First-principles data

Calculations on Pd [#225] with r2SCAN yield a volume of 15 Å³ per atom. Experiment gives it a volume of 14.71 Å³/atom (diffraction).

Calculations on GaAlSb2 [#160] (+2% biaxial strain in the (0001) plane) with LDA yield a volume of 29 Å³ per atom.

Calculations on CdZnS2 [#156] (P3m1 order with 50% unlike pairs) with PBEsol yield a volume of 22 Å³ per atom.

Calculations on Co3Fe [#12] with PBEsol yield a volume of 11 Å³ per atom.

With AM05, we obtain for CdZrO3 [#161] a volume of 13 Å³ per atom.

With SevenNet-l3i5+D3(BJ) (machine-learned potential), we obtain for HfPtS4 [P2/m] a volume of 19 Å³ per atom.

Calculations on SiO2 [#63] (+0.5% biaxial strain in the (100) plane) with Tersoff (force field) yield a volume of 20 Å³ per atom. When unstrained SiO2 (P3221) is measured, the volume is 13.03 Å³/atom (diffraction).

Calculations on MgZnGa4O8 [#216] with PET-OMat-S (machine-learned potential) yield a volume of 11 Å³ per atom.

Calculations on CoGe [Pm-3m] with PBE yield a volume of 13 Å³ per atom.

With PET-OMAD-S (machine-learned potential), we obtain for Ge7Si [#12] (+1% biaxial strain in the (001) plane) a volume of 23 Å³ per atom.

Calculations on GeSi3 [P3m1] (at 1 GPa) with PBEsol yield a volume of 21 Å³ per atom.

With PET-MAD-S 1.6+D3(BJ) (machine-learned potential), we obtain for SnGe3 [P-6m2] (-1% biaxial strain in the (0001) plane) a volume of 25 Å³ per atom.